PbFCl-type CaHCl (P4/nmm): theory against experiment

Volume. In the lab it is 16.96 Å³/atom (diffraction). Calculations give 16.88 Å³/atom with DFT-HSE06, 16.34 Å³/atom with rev-vdW-DF2, 16.38 Å³/atom with r²SCAN+rVV10 and 16.69 Å³/atom with DFT-r2SCAN.

Lattice constant c. In the lab it is 6.837 Å (powder, Guinier X-ray diffraction) and 6.847 Å (PbFCl type). Calculations give 7.056 Å with DFT-HSE06 and 6.904 Å with DFT-r2SCAN.

Formation energy. Measurements give -504.2 kJ/mol, or -1.742 eV per atom (formation enthalpy, at 298 K). Calculations give -1.807 eV/atom with r²SCAN+rVV10, -1.748 eV/atom with DFT-r2SCAN, -1.616 eV/atom with DFT-HSE06 and -1.685 eV/atom with rev-vdW-DF2.